First-principles data

Within HSE06, orthorhombic lithium metaborate (space group Pna2$_1$) is found to have a computed smallest direct gap of 10.43 eV and a ρ of 2.89 g/cc. In the lab, LiBO2 (P21/c) shows an optical gap of 7.56 eV (vacuum-UV transmission cutoff) and a density of 2.18 g/cm³.